Calculated properties

crystal; symmetry; system; functional; remark; result; experiment
FeYB₂O₆; R3̄, rhombohedral; -; r2SCAN-L; not the ground state; net moment 0.50 μB/atom; -
V₃S₄Se₂; P3m1, trigonal; -; r2SCAN+D3(BJ); -; net moment 0.34 μB/atom; -
MgGeTeO6; P312; -; GGA-PBEsol; -; volume 10.9 Å³/atom; -
CdSb₂; I4₁22, tetragonal; -; PET-OMAD-S (machine-learned potential); -; bulk modulus 34 GPa; -
CdCo₃N; Pm3̄m, cubic; -; r2SCAN meta-GGA; -; net moment 0.76 μB/atom; -
CoPt2Ni2; I4mm; -; HSE06 hybrid DFT; doubtful; volume 13.4 Å³/atom; -
GaMoNbTi; P4mm, tetragonal; -; PET-OMat-S (machine-learned potential); -; lowest optical phonon at the zone centre (negative if imaginary) 149.7 cm⁻¹; -
ordered Rb₀.₇₅K₀.₂₅H; Cmmm, orthorhombic; -; GGA-PBEsol; -; calculated band gap 2.66 eV; -
LaCuIrP2; I-4m2; -; GGA-PBEsol; -; "elastic constant C33 161.7 GPa; elastic constant C44 84.39 GPa; Drude plasma energy (mean over directions) 3.746 eV; Drude plasma energy (in the basal plane) 3.392 eV; Drude plasma energy (along c) 4.370 eV; resistivity times mean free path, ρλ (mean over directions) 17.68 10⁻¹⁶ Ω m²"; -
Mn₃BeSe₄; Cm, monoclinic; -; HSE06 hybrid DFT; -; net moment 0.00 μB/atom; -
Hg₃STeSe; P2₁, monoclinic; -; r2SCAN+rVV10; -; energy of formation -0.20 eV/atom; -
Sc2S; P63mc; -; HSE06 hybrid DFT; -; lowest optical phonon at the zone centre (negative if imaginary) 52.07 cm⁻¹; -
HgMnSeTe; Cm, monoclinic; -; r2SCAN meta-GGA; -; net moment 0.00 μB/atom; -
Sr4AsI5; C2/m; -; r2SCAN meta-GGA; doubtful; mean electron mass 0.49 m_e; -
WVP₂; P3̄m1, trigonal; -; r2SCAN meta-GGA; -; "lattice constant a 3.173 Å; lattice constant c 6.330 Å; density 8.927 g/cm³; mean distance to the nearest neighbour 2.402 Å; mean distance from W to its 6 nearest neighbours 2.460 Å"; -
AlLuO₃; P2₁/m, monoclinic; -; r2SCAN meta-GGA; -; "lowest optical phonon at the zone centre (negative if imaginary) 127.2 cm⁻¹; mean electronic relative permittivity 3.196; long-wavelength refractive index (mean over directions) 1.788"; AlLuO3 (Pnma): refractive index = 1.94 (298 K, Ce-activated)
ordered Ga₀.₄Al₀.₆P₀.₂Sb₀.₈; R3m, rhombohedral; shear strain of +1.5% between the [0001] and [112̄0] directions; MACE-MPA-0 (machine-learned potential); without LO-TO splitting; top optical phonon 386 cm-1; -
hexagonal CrSi₂; -; under biaxial strain of -1.5% in the (0001) plane; PBEsol+DMFT; -; "largest lasting moment of a d shell in the paramagnet 0.000 μB; largest instantaneous moment of a d shell 1.794 μB"; -
PbTiZrO₂; Cmcm, orthorhombic; -; HSE06 hybrid DFT; -; "density of states within about 0.4 eV of the Fermi level 0.216 states/eV per atom; spin polarisation near the Fermi level 37.62 %; largest spin moment on one atom 0.916 μB; energy of mixing from Zr2PbO2 and Ti2PbO2 in the I4/mmm structure -10.29 meV/atom"; -
ordered Cs₀.₅KRb₀.₅AuP; Pm, monoclinic; -; GGA-PBEsol; -; volume 29.8 Å³/atom; -
K₂CsAsO₄; I4̄2m, tetragonal; P = 2.5 GPa; r2SCAN+D4; -; volume 18.8 Å³/atom; -
MgSb₄O₈; P1̄, triclinic; with the lattice vectors of MgBi₄O₈; HSE06 hybrid DFT; -; lowest optical phonon at the zone centre (negative if imaginary) -189.1 cm⁻¹; -
InAs; P4/nmm, tetragonal; -; rVV10; -; volume 25.7 Å³/atom; InAs (F-43m): volume = 27.79 Å³/atom (diffraction)
Pt₂IrNb₃; P4/mmm, tetragonal; -; r2SCAN meta-GGA; -; "density of states within about 0.2 eV of the Fermi level 0.629 states/eV per atom; Drude plasma energy (mean over directions) 6.298 eV; Drude plasma energy (in the basal plane) 6.946 eV; Drude plasma energy (along c) 4.743 eV; resistivity times mean free path, ρλ (mean over directions) 8.200 10⁻¹⁶ Ω m²; resistivity times mean free path, ρλ (in the basal plane) 6.652 10⁻¹⁶ Ω m²"; -
2H-GaS; -; shear strain of +2.25% between the [11̄00] and [112̄0] directions; r2SCAN+D3(BJ); without LO-TO splitting; top optical phonon 367 cm-1; unstrained GaS (β, P63/mmc): highest zone-centre phonon = 360.7 cm⁻¹ (298 K, A1g mode, Raman)
Ga₃Ir₂Ti₃; P6̄2m, hexagonal; -; GGA-PBEsol; -; energy of formation -0.67 eV/atom; -
CaSc2TiO6; R3; -; MACE-MPA-0 (machine-learned potential); -; "elastic constant C44 64.47 GPa; Poisson's ratio (Hill average) 0.298; longitudinal speed of sound in a polycrystal 7.976 km/s; transverse speed of sound in a polycrystal 4.275 km/s; elastic Debye temperature 618.1 K"; -
InRh₂Fe; P4/mmm, tetragonal; -4.5% [100] uniaxial strain; r2SCAN+SOC; -; net moment 1.14 μB/atom; -
LaTeCl; P4/nmm, tetragonal; -; GW (G0W0@HSE06); -; calculated band gap 1.45 eV; -
Sn2MoSiO6; R3; -; vdW-DF-cx; -; net moment 0.20 μB/atom; -
ZnSiN2; I-42d; +2% biaxial strain in the (110) plane; PET-MAD-S 1.6 (machine-learned potential); -; "energy relative to the unstrained cell 11.03 meV/atom; mean in-plane stress, positive in tension 8.316 GPa"; -
SnCd₂Se₄; I4̄2m, tetragonal; -; r2SCAN meta-GGA; -; calculated band gap 1.52 eV; -